Crystal & Symmetry & System & experiment & Functional & Remark & Result \\
\hline
WTiSe$_4$ & Cmmm, no. 65 & - & - & GFN1-xTB (tight binding) & without LO-TO splitting & highest phonon wavenumber at q = 0 (without LO–TO splitting) 262 cm-1 \\
Ta5W2 & C2/m & - & - & r2SCAN & - & minimum first-shell distance around W 2.741 Å; distance from tungsten to the furthest atom in its first coordination sphere 2.815 Å \\
RuCo$_2$Pt$_4$Ni & P2/m, no. 10 & - & - & PBEsol & - & volume 13.3 A^3/atom \\
hexagonal ε-NbN & - & - & NbN (ε, hexagonal, P63/mmc): formation enthalpy = -234 kJ/mol & RPA@r²SCAN & - & heat of formation -1.02 eV atom⁻¹ \\
RuF2Br2 & Cmmm & - & - & rVV10+SOC & not the ground state & net magnetic moment μ 0.40 Bohr magnetons per atom \\
NbMo8 & I4/mmm & -0.5% biaxial strain in the (001) plane & - & PBEsol & - & volume 15.4 A^3/atom \\
Ti$_2$PdAg & Fm$\bar{3}$m, no. 225 & - & - & r2SCAN & doubtful: the cell is unstable against strain in DFT & bulk elastic modulus 136 GPa \\
TiSe$_2$ & P6$_3$/mmc, no. 194 & - & TiSe2 (P-3m1): volume = 21.80 Å³/atom (diffraction) & r²SCAN+rVV10 & - & volume 22.3 A^3/atom \\
Ga$_5$As$_2$Sb$_3$ & I$\bar{4}$m2, no. 119 & - & - & GAM & - & heat of formation -0.20 eV atom⁻¹ \\
CaMn2NP & Cmcm & - & - & r2SCAN & doubtful & heat of formation -0.82 eV atom⁻¹ \\
Ta$_2$AgO$_6$ & P$\bar{1}$, no. 2 & - & - & PET-OMat-S (machine-learned potential) & - & volume 13.8 A^3/atom \\
CaMnF$_6$ & Fm$\bar{3}$m, no. 225 & - & - & HSE06 & - & net magnetic moment μ 0.38 Bohr magnetons per atom \\